Simulation summary

formula & symmetry & case & theory & remark & theoretical E$_g$ [eV] & lab value \\
\hline
RhSn$_2$ & No. 140 & -1% biaxial strain in the (001) plane & TM & - & 0.00 & unstrained RhSn2 (C16, I4/mcm): band gap = 0 eV (a metal, no gap) \\
NbMoGe2 & P3m1 & - & PBEsol & - & 0.00 & - \\
Sr2P & R-3m & - & vdW-DF2 & - & 0.00 & - \\
MgY$_2$Cd & No. 99 & - & LDA+SOC & - & 0.00 & - \\
CdZnSi$_2$SbP$_3$ & No. 1 & at 8 GPa & revPBE0+SOC & - & 2.08 & - \\
In4SeS3 & Cm & +1% biaxial strain in the (100) plane & HSE06+D3(BJ) & - & 1.29 & - \\
TlPbGaH6 & P3m1 & - & r2SCANh & - & 2.13 & - \\
BaFe$_2$Se$_4$ & No. 87 & - & HSE06 & not the ground state & 0.00 & - \\
Ga$_3$Al$_2$PAs$_4$ & No. 160 & -0.8% uniaxial strain along [11-20] & HSE06 & - & 1.93 & - \\
Ti6W3Ni2Pd & Immm & - & r2SCAN+rVV10 & - & 0.00 & - \\
Au2SnInSb & P3m1 & - & HSE06 & doubtful: it relaxed to a cell whose proportions differ from the given one's by over 8% & 0.00 & - \\
Al$_2$Te$_2$ClBr & No. 8 & - & rSCAN & - & 2.64 & - \\
Al5PAs3Sb & Imm2 & - & BLYP & - & 1.11 & - \\
AgBiS & No. 62 & - & PBEsol & - & 0.00 & - \\
ScAlN$_2$ & No. 166 & - & rVV10 & - & 0.52 & - \\
Mg$_2$Sc$_2$Ni & No. 139 & +2% biaxial strain in the (001) plane, other dimensions held & r2SCAN & - & 0.00 & - \\
Al$_2$Te$_5$ & No. 87 & - & r2SCAN & - & 1.50 & - \\
Cd$_3$Zn$_2$STe$_4$ & No. 44 & - & PBEsol0 & - & 2.07 & - \\
V$_6$IrNi & No. 200 & - & rev-vdW-DF2 & - & 0.00 & - \\
Sn$_3$Ge$_2$Pb & No. 119 & - & HISS & - & 0.00 & - \\
In5AlAs2Sb4 & P3m1 & on the lattice of Ga5AlAs2Sb4 & HSE06 & - & 0.68 & - \\
Hf$_4$SnPbAs$_6$ & No. 121 & +0.8% biaxial strain in the (100) plane & HSE06 & - & 0.00 & - \\
Rb$_2$HOBr & No. 11 & +1% uniaxial strain along [001], other dimensions held & DSH & - & 7.54 & - \\
MgSc$_2$Cd & No. 225 & - & HSE03 & - & 0.00 & - \\
RuCo$_2$Ni$_2$ & No. 12 & - & HSE06 & doubtful: the cell isn't fully relaxed & 0.00 & - \\
Cu2Al2SSe3 & C2 & - & r2SCAN50 & - & 5.41 & - \\
CsC$_2$O$_2$ & No. 12 & +2.4% uniaxial strain along [010] & r2SCAN & - & 3.07 & - \\
InS & R-3m & -3% biaxial strain in the (0001) plane & optB88-vdW & - & 1.22 & unstrained InS (Pnnm): band gap = 1.9 eV (single crystal, 300 K, optical measurements) \\
LiY$_2$AuO$_2$Te$_2$ & No. 115 & +0.8% uniaxial strain along [100] & HISS & - & 1.66 & - \\
chalcopyrite AgAlS2 & I-42d & at 0.5 GPa & WC & - & 1.84 & AgAlS2 (chalcopyrite, I-42d) at ambient pressure: band gap = 3.13 eV \\
Cd3Zn4Se7 & R3 & - & HSE06 & - & 1.90 & - \\
In$_4$As$_3$Sb & No. 160 & -0.5% biaxial strain in the (0001) plane & r2SCAN+SOC & - & 0.00 & - \\